Computed values

HSEsol gives a Zn_Ta center (site 2 of 2) in 4Hb-TaS2 (on 1 of 12 sublattice sites) an electronic density of states near the Fermi level (within about 0.4 eV) of 0.388 states/eV per atom.
hybrid DFT (HSE06) gives a (010) slab of InAl2Sb3 (Cc, monoclinic) (film thickness 20.0 Å) a CBM depth below vacuum of 3.8 eV.
hybrid DFT (HSE06) gives a slab cut parallel to the (001) plane of RuIr3Co (~10 Å thick, indexed on the ordered crystal's axes, outermost Ir replaced by Ni) a calculated electronic band gap of 0.0 eV.
r2SCAN+rVV10 gives the (110) surface of LaAuCuGa2 (P4/nmm) (4.3 Å film) a work function Φ of 4.0 eV.
r2SCAN0 predicts that Ni substituting for Sb in rhombohedral Sb2Te3 (R-3m) (1 in 14) (remark: doubtful: the k-mesh, or the interpolation on it, may be too coarse) has a total spin magnetic moment of the cell of 3 μB.
DFT (r2SCAN) predicts that a (11-20) slab of Ru2CoCu (P-6m2, hexagonal) (film thickness 3.9 Å) has a surface energy per unit area of 2.5 J m-2.
Measurements on undoped BeO (P63mc) find a band gap of 10.59 eV (ground-state structure, not zinc-blende). MS2 gives a neutral He interstitial in BeO (P63/m) (36-atom cell) a calculated widest band gap in the vicinity of the Fermi level of 7.275 eV and a calculated highest occupied to lowest unoccupied eigenvalue gap of 7.275 eV.
DFT (LDA) predicts that a freestanding sheet of BiTeSe4 (P2/m, monoclinic) (1L) has a heat of formation of 0.0 eV/atom.
DFT-PBEsol gives a (11-20) slab of MgLuAlO4 (R3m, rhombohedral) (film thickness 8.4 Å) a CBM depth below vacuum of 2.1 eV.
DFT (r2SCAN) gives Nb4AuZnC2 (P-6m2, hexagonal) a lattice constant a of 3.151 angstrom and a cell length c of 13.72 angstrom.
mBEEF predicts that a (010) slab of Y2SSe2 (Immm, orthorhombic) (film thickness 5.6 Å) has an ionization potential of 6.1 eV.
r2SCAN+rVV10 predicts that ScNiAl (P31m, trigonal) has an electronic density of states near the Fermi level (within about 0.4 eV) of 0.671 states/eV per atom.
optB88-vdW predicts that an Y_W center in WAl5 (P6_322, hexagonal) (on 1 of 8 sublattice sites) (remark: doubtful: it includes the strain energy of another functional's geometry) has a substitution energy E_sub of 1.0 eV.
hybrid DFT (HSE06) gives TiCr2MnO8 (Cm, monoclinic) a net magnetic moment μ of 0.6 Bohr magnetons per atom.
hybrid DFT (HSE06) gives a Lu_Ir center in A15 Nb3Ir (dopant: Lu, 6.25%) an electronic density of states near the Fermi level (within about 0.4 eV) of 0.476 states/eV per atom.
DFT (r2SCAN) predicts that ErAgTe2 (P-42_1m, tetragonal) has a net magnetic moment μ of 0.7 Bohr magnetons per atom.
rVV10 predicts that a Pd_Sb center (3-fold site) in orthorhombic Sb2S3 (on 1 of 16 sublattice sites) (remark: doubtful: the moment doesn't fit the electron count, so bands are partly filled on this k-mesh) has a total spin magnetic moment of the cell of 0.725 μB and a largest single-site spin moment (m_max) of 0.086 μB.
DFT (LDA) gives a (110) slab of Mg2NbPd3 (P4/mmm, tetragonal) (film thickness 10.3 Å) a work function Φ of 4.4 eV.
hybrid DFT (HSE06) predicts that Mg2AgInS4 (Cm) has a lattice constant a of 14.81 angstrom, a unit-cell parameter b of 4.070 angstrom, a cell length c of 7.090 angstrom, a mass density of 3.499 g/cm^3, a nearest-neighbor distance averaged over all atoms of 2.448 angstrom and a β (conventional cell) of 117.5 deg.
MS-B86bl predicts that a Cl_O center (next to 1 Bi and 2 Ga) in GaBiO4 (Cmmm, orthorhombic) (on 1 of 16 sublattice sites) has a calculated widest band gap in the vicinity of the Fermi level of 1.668 eV and a calculated highest occupied to lowest unoccupied eigenvalue gap of 0.000 eV.
As measured, VO2 (P21/c) has a volume of 9.79 Å³/atom (diffraction). DFT-PBEsol gives VO2 (P-1, triclinic) a volume per atom of 11 Å³ per atom.
When undoped LiBa2GaS4 (P21/m) is measured, the band gap is 3.54 eV (diffuse reflectance). r2SCAN+D3(BJ) predicts that an O_S center (site 1 of 3) in LiBa2GaS4 (P2_1/m, monoclinic) (on 1 of 16 sublattice sites) has a calculated widest band gap in the vicinity of the Fermi level of 2.677 eV and a calculated highest occupied to lowest unoccupied eigenvalue gap of 2.677 eV.
DFT (r2SCAN) predicts that the (101) surface of PdZnIn4 (P4/mmm) (11.1 Å film) has an electronic density of states near the Fermi level (within about 0.2 eV) of 0.415 states/eV per atom.
DFT-PBEsol predicts that P substituting for C in Hf2ZnC (P63/mmc) (1 in 8) has an electronic density of states near the Fermi level (within about 0.4 eV) of 0.608 states/eV per atom.
r2SCAN+rVV10 predicts that a Ga_Ge center (site 1 of 3) in ordered Sn0.4Ge0.6Te (R3m, rhombohedral) (dopant: Ga, 16.7%) has a lattice constant a of 4.262 angstrom, a cell length c of 54.58 angstrom, a mean dopant–neighbour distance over the 6 closest atoms of 3.029 angstrom and a relative change in volume per atom of -1.547 %.
In experiments on TeO2 (α, P41212), the optical gap is 3.75 eV. DD-r2SCANH gives TeO2 (P2_12_12_1, orthorhombic) a calculated widest band gap in the vicinity of the Fermi level of 4.743 eV and a calculated highest occupied to lowest unoccupied eigenvalue gap of 4.743 eV.
hybrid DFT (HSE06) predicts that the (100) surface of KSnH (Ama2) (14.0 Å film) has a calculated Eg (direct) of 0.489 eV.
hybrid DFT (HSE06) gives Sr3Ga3Si2SbO14 (P321) a calculated widest band gap in the vicinity of the Fermi level of 5.516 eV and a calculated highest occupied to lowest unoccupied eigenvalue gap of 5.516 eV.
DFT (r2SCAN) gives TaNb3N5 (Cm, monoclinic) a mean nearest-neighbour (NN) distance of tantalum for a coordination number of 6 of 2.140 angstrom and a mean nearest-neighbour (NN) distance of niobium for a coordination number of 6 of 2.170 angstrom.
hybrid DFT (HSE06) predicts that a Co_Nb center in NbTe4 (C2/c, monoclinic) (on 1 of 6 sublattice sites) (remark: doubtful: the moment doesn't fit the electron count, so bands are partly filled on this k-mesh) has a calculated highest occupied to lowest unoccupied eigenvalue gap of 0.000 eV, a total spin magnetic moment of the cell of 3 μB and a largest single-site spin moment (m_max) of 2.295 μB.
PET-OMAD-S (machine-learned potential) gives ordered LiSrAs0.25P0.75 (Pm, monoclinic) a compression modulus of 42 GPa.
DFT-PBEsol gives a neutral V_In center (site 2 of 4) in In2AlAs2Sb (P1, triclinic) (24-atom cell, chemical potentials of the pure elements) (remark: doubtful) a ΔEf of 2.2 eV.